First-principles data

Crystal  Space group  System  Theory  Remark  Result  lab value
monoclinic SnPbMg2Te4  P2/m  -  TASK  doubtful  conduction-band effective mass 0.23 m_0  -
ScPd6Sn2  P-62m  -  LDA  -  density of states within about 0.2 eV of the Fermi energy 0.309 states/eV per atom  -
monoclinic GaIn3TeSe2S  Cm  ordering with Cm symmetry, 0% of pairs unlike  rev-vdW-DF2  -  total-energy difference E − E(ordered Pm) 14.99 meV per atom  -
NbRu2Zn  Fm-3m  -  PET-OMat-S (machine-learned potential)  -  ΔHf -0.22 eV/atom  -
monoclinic CuCl2  P21/c  -  r²SCAN+rVV10  -  ⟨d⟩ from the Cu site to its 4 NNs 2.304 Å  -
NiRhAl2  Fm-3m  -  GGA-PBEsol  -  density of states within about 0.2 eV of the Fermi energy 0.599 states/eV per atom; mean carrier speed at the Fermi energy 4.942 10⁵ m/s  -
tetragonal MgBa4O5  I4/m  -  B3LYP+SOC  -  calculated energy band gap 4.03 eV  -
rhombohedral Al3GaBP5  R3m  -  r²SCANh  -  calculated energy band gap 1.86 eV  -
TaFeSb  P63mc  -  HSE06  doubtful: it includes the strain energy of another functional's geometry  ΔHf 0.33 eV/atom  -
RuPtAl2  P4/mmm  P4/mmm order with 67% unlike pairs  GGA-PBEsol  -  atomic volume 13.5 A^3/atom  -
rhombohedral Al2NiRu4W  R-3m  ε_biax = -2.4% in the (10-10) plane  r²SCAN  doubtful  energy relative to the unstrained structure 24.26 meV per atom  -
MnFe2Cd  P4/mmm  -  LDA  doubtful; without LO-TO splitting  highest-frequency Γ mode without LO–TO splitting 293 1/cm  -
trigonal Bi4As2Se3  P-3m1  uniaxial strain ε = +0.75% along [1-100]  rev-vdW-DF2  -  atomic volume 28.2 A^3/atom  -
trigonal ZnAs2  P-3m1  -  HSE06  -  calculated energy band gap 0.00 eV  ZnAs2 (P21/c): band gap 0.92 eV
Au4CuBi4  I-42m  -  optB88-vdW  -  density of states within about 0.2 eV of the Fermi energy 0.469 states/eV per atom  -
rhombohedral Mg2SrAs2O8  R-3  -  GGA-PBEsol  -  atomic volume 12.1 A^3/atom  -
TaHg3  P-6m2  -  GGA-PBEsol  -  frequency of the lowest Γ-point optical mode (negative values denote imaginary frequencies) 22.67 1/cm  -
theta-TaN  -  ε_biax = -2.4% in the (10-10) plane  revTPSS  -  density of states within about 0.2 eV of the Fermi energy 0.028 states/eV per atom  -
orthorhombic Ni7Pt5  Pmmm  -  PBEsol+DMFT  -  long-time d-shell moment in the paramagnet (maximum over sites) 0.369 μB; largest instantaneous d-electron local moment 1.063 μB; ratio of the quasiparticle effective mass to the band mass 1.829  -
tetragonal ZnTi8C4  I4/m  -  r²SCAN  doubtful: the average over energy may be far from the value at the Fermi level itself, and can even change the other way  density of states within about 0.4 eV of the Fermi energy 0.630 states/eV per atom  -
BiGaWO6  P312  -  SCAN+rVV10  -  conduction-band effective mass 0.71 m_0  -
orthorhombic Fe3Mn13  Amm2  ε_biax = -1.2% in the (100) plane  MEAM (force field)  -  energy relative to the unstrained structure 1.389 meV per atom; average of the two in-plane principal stresses (tension taken as positive) -1.539 GPa  -
La2Si2O7  C2/m  -  r²SCAN  -  atomic volume 14.7 A^3/atom  La2Si2O7 (P-1): volume 13.17 Å³/atom (diffraction)
monoclinic Ga3AlAg6  Cm  -  TM  -  calculated energy band gap 0.00 eV  -